intermetallic SrLiSn (space group P63/mmc)
functional: MACE-MPA-0 (machine-learned potential)
bulk elastic modulus: 23 GPa

4H-Si
functional: CHGNet 0.3.0 (machine-learned potential)
bulk elastic modulus: 75 GPa
lab value: Si (cubic diamond, Fd-3m): bulk modulus 98 GPa (298 K)

W
functional: GGA-PBEsol
bulk elastic modulus: 325 GPa
lab value: bulk modulus 311 GPa (293 K)

NaCl (sodium chloride), on the lattice of AgCl
functional: MACE-MPA-0 (machine-learned potential)
bulk elastic modulus: 25 GPa
lab value: unstrained NaCl (Fm-3m): bulk modulus 25.3 GPa (300 K, adiabatic)

As (space group Pm-3m)
functional: GGA-PBE
bulk elastic modulus: 78 GPa
lab value: As (R-3m): bulk modulus 41.2 GPa (single crystal, single-crystal X-ray diffraction in helium at room temperature)

cubic perovskite SnPbO3 (space group Pm-3m)
functional: r²SCAN
bulk elastic modulus: 177 GPa

La4InSnSi4 (lanthanum indium tin silicide) (space group P4/m), on the lattice of La4InSnGe4
functional: GGA-PBE
bulk elastic modulus: 51 GPa

intermetallic Ti4CoAl7 (space group Imm2)
functional: SevenNet-l3i5 (machine-learned potential)
bulk elastic modulus: 121 GPa

intermetallic MoCo3 (space group Pm-3m)
functional: r²SCAN
remark: doubtful
bulk elastic modulus: 269 GPa

HfSi5C6 (space group P3m1)
functional: GFN1-xTB (tight binding)
bulk elastic modulus: 176 GPa

ordered Ta0.5Nb0.5O2 (space group Cmmm)
functional: MACE-MPA-0 (machine-learned potential)
bulk elastic modulus: 227 GPa

ScAlTa2O8 (scandium aluminum tantalum oxide) (space group Imm2)
functional: SevenNet-0 (machine-learned potential)
bulk elastic modulus: 197 GPa

rock-salt TaC (space group Fm-3m)
functional: GGA-PBEsol
bulk elastic modulus: 345 GPa
lab value: bulk modulus 330 GPa

TiInCN (space group P4/mmm)
functional: SevenNet-0 (machine-learned potential)
remark: doubtful: it relaxed to a cell whose proportions differ from the given one's by over 8%
bulk elastic modulus: 211 GPa

NaLaHf2O6 (sodium lanthanum hafnium oxide) (space group P4/mmm)
functional: GGA-PBEsol
bulk elastic modulus: 180 GPa

Ba2SrHf3O9 (barium strontium hafnium oxide) (space group P4/mmm)
functional: GGA-PBE
bulk elastic modulus: 156 GPa

CrMoC2 (chromium molybdenum carbide) (space group P4/mmm)
functional: r²SCAN
bulk elastic modulus: 298 GPa

Mg2HgSeTe2 (space group P3m1)
functional: WC
bulk elastic modulus: 41 GPa

intermetallic IrNi (space group P4/mmm), on the lattice of CoNi
functional: PET-OMat-S (machine-learned potential)
bulk elastic modulus: 592 GPa

GeSSe (space group P3m1)
functional: rev-vdW-DF2
bulk elastic modulus: 36 GPa

intermetallic NiCu7 (space group C2/m)
functional: DFT-LDA
bulk elastic modulus: 208 GPa

BaTiO3 (barium titanium oxide) (space group Pm-3m), on the lattice of BaSnO3
functional: GGA-PBE
bulk elastic modulus: 93 GPa
lab value: unstrained BaTiO3 (cubic perovskite, Pm-3m): bulk modulus 200 GPa

MgCo2O3 (space group P3m1)
functional: MACE-MPA-0 (machine-learned potential)
bulk elastic modulus: 140 GPa

Zn4Cd4S7Se (space group P3m1)
functional: Stillinger-Weber (force field)
bulk elastic modulus: 75 GPa

Ga4TeSeS2 (space group P3m1)
functional: DFT-LDA
bulk elastic modulus: 36 GPa

cubic MoC (space group Fm-3m)
functional: GGA-PBE
bulk elastic modulus: 335 GPa

In2GaAs3 (space group P3m1)
functional: MACE-MPA-0 (machine-learned potential)
bulk elastic modulus: 53 GPa

CaNd2FeO6 (calcium neodymium iron oxide) (space group R-3)
functional: MACE-MPA-0 (machine-learned potential)
bulk elastic modulus: 95 GPa

Sr3AlNbO7 (strontium aluminum niobium oxide) (space group I4mm)
functional: MACE-MPA-0 (machine-learned potential)
bulk elastic modulus: 108 GPa

Y6GaAlN8 (yttrium gallium aluminum nitride) (space group C2/m)
functional: GGA-PBEsol
bulk elastic modulus: 179 GPa

ordered Mg0.6Zn0.4O (space group Immm)
functional: GGA-PBE
bulk elastic modulus: 155 GPa

ordered CuCl0.5Br0.5 (space group P3m1)
functional: GGA-PBEsol
bulk elastic modulus: 57 GPa